With r2SCAN meta-GGA, we obtain for hexagonal LaRh3B2 (P6/mmm) a shear modulus of 97.7 GPa and a Young's modulus of 254 GPa.

Calculations on triclinic bismuth trichloride (P-1) with HSE06 hybrid DFT yield a calculated least direct gap of 4.23 eV.

Calculations on open-framework elemental silicon (Si24) (Cmcm) with r2SCAN meta-GGA yield a density of 2.15 g/cm³, an energy above competing phases of 110 meV/atom and a cohesive energy of 4.56 eV/atom. In the lab, Si (Cmcm) shows a density of 2.163 g/cm³ (Si24). In the lab, Si (Fd-3m) shows a cohesive energy of 4.63 eV per atom (experimental).

Calculations on tetragonal Cs2CuAuBr6 (I4/mmm) with r2SCAN+rVV10 yield a volume of 31.4 Å³ per atom.

With HSE06 hybrid DFT, we obtain for LiMgN (Pnma) a calculated least direct gap of 3.49 eV. Experiment gives LiMgN (alloy, Fm-3m) a band gap of 3.3 eV.

With r2SCAN+rVV10, we obtain for orthorhombic sodium manganese(III) oxide a volume of 10.6 Å³ per atom. In experiments on it, the volume is 10.84 Å³/atom (diffraction).

With r2SCAN meta-GGA, we obtain for tetragonal Ti2Cu5In (P4/mmm) a bulk modulus of 145 GPa.

Calculations on orthorhombic LiScGeO4 (Imma) with DFT (PBE) yield a calculated least direct gap of 2.53 eV.